{"formula": "NbSbO4", "sg": "P-1", "xc": "r2SCAN", "average volume per atom [A^3/atom]": 14, "experimental value": "NbSbO4 (Pna21): volume = 13.47 Å³/atom (diffraction)"}
{"formula": "TaRh4Al5", "sg": "P4/mmm, #123", "xc": "r2SCAN", "average volume per atom [A^3/atom]": 14}